Simulation summary

With PET-OMat-S (machine-learned potential), we obtain for BaCaN₁₂ (No. 6) an E_f of -0.24 eV atom⁻¹. Calculations on K₂NaBi (No. 216) with PBEsol yield an E_f of -0.38 eV atom⁻¹. Calculations on Ni₂CuAl (No. 47) with MS-B86bl yield an E_f of -0.37 eV atom⁻¹. Experiment gives Ni2CuAl (alloy, Pm-3m) a formation enthalpy of -155.6 kJ/mol (high-temperature direct reaction calorimetry). Calculations on Mg3SnTe4 (I-42m) with r2SCAN yield an E_f of -0.76 eV atom⁻¹. With PET-MAD-S 1.6 (machine-learned potential), we obtain for MgZn₄Se₄Te (No. 44) an E_f of -0.90 eV atom⁻¹. Calculations on Ba4P2IBr (P2/m) with LAK yield an E_f of -1.81 eV atom⁻¹. With PET-OMAD-S (machine-learned potential), we obtain for Mg₄GeSe₃S₂ (No. 8) an E_f of -1.12 eV atom⁻¹. Calculations on CsF₃ (No. 166) with PET-MAD-S 1.6 (machine-learned potential) yield an E_f of -1.61 eV atom⁻¹. Calculations on PbF₃ (No. 225) with SCAN+rVV10 yield an E_f of -2.19 eV atom⁻¹. With r2SCAN, we obtain for RuRh₂Pt (No. 119) an E_f of 0.01 eV atom⁻¹. Calculations on ZrPd2Mg (Fm-3m) with RPA@r²SCAN yield an E_f of -0.70 eV atom⁻¹. With WC, we obtain for K2CdF6 (Fm-3m) an E_f of -1.87 eV atom⁻¹. Calculations on Mg2AuAg (Fm-3m) (started as Fm-3m) with OFR2 yield an E_f of -0.41 eV atom⁻¹. Calculations on MnHfN₂ (No. 156) with PBEsol yield an E_f of -1.02 eV atom⁻¹. With r2SCAN, we obtain for WMo₅N₃ (No. 156) an E_f of -0.28 eV atom⁻¹. With LDA, we obtain for InGeSb (No. 198) (remark: doubtful: it includes the strain energy of another functional's geometry) an E_f of 0.21 eV atom⁻¹. Calculations on Au₂Al (No. 194) with PBEsol yield an E_f of -0.24 eV atom⁻¹. As measured, Au2Al (phase not stated) has a formation enthalpy of -0.361 eV/atom (298 K). With r2SCAN, we obtain for Ta3Co2Rh3 (Cmmm) an E_f of -0.30 eV atom⁻¹. Calculations on ScCoH6 (R-3m) with r2SCAN yield an E_f of -0.26 eV atom⁻¹. With optB88-vdW, we obtain for Cs₂InSb (No. 38) an E_f of -0.54 eV atom⁻¹. Calculations on RbMg₄P₂As (No. 123) with vdW-DF-C09 (remark: doubtful: it includes the strain energy of another functional's geometry) yield an E_f of -0.66 eV atom⁻¹. With HSE06, we obtain for chalcopyrite MgSiN₂ (No. 122) an E_f of -1.22 eV atom⁻¹. With SCAN, we obtain for TaWMoP₃ (No. 8) (remark: doubtful: it includes the strain energy of another functional's geometry) an E_f of -0.63 eV atom⁻¹. Calculations on Ba₂ZnGe (No. 38) with MACE-MPA-0 (machine-learned potential) yield an E_f of -0.39 eV atom⁻¹. Calculations on ScPd₄AlGa₂ (No. 123) with rev-vdW-DF2 (remark: doubtful: it includes the strain energy of another functional's geometry) yield an E_f of -0.75 eV atom⁻¹. Calculations on La₂Ru₄Si₃GeN₂ (No. 38) with PET-OMat-S (machine-learned potential) yield an E_f of -0.81 eV atom⁻¹. With rev-vdW-DF2, we obtain for SrY₂F₈ (No. 12) an E_f of -4.19 eV atom⁻¹. Calculations on PdAgO₂ (No. 10) with PBEsol yield an E_f of -0.36 eV atom⁻¹. With MACE-MPA-0 (machine-learned potential), we obtain for Ba₆Se₃Te₂S (No. 12) an E_f of -1.95 eV atom⁻¹. Calculations on ZnHfO₃ (No. 148) with WC (remark: doubtful: it includes the strain energy of another functional's geometry) yield an E_f of -2.64 eV atom⁻¹. With r²SCAN+D3(BJ), we obtain for KLiGeF₆ (No. 149) an E_f of -2.99 eV atom⁻¹. With r²SCAN+SOC, we obtain for Zr₄PdAu (No. 123) an E_f of -0.49 eV atom⁻¹.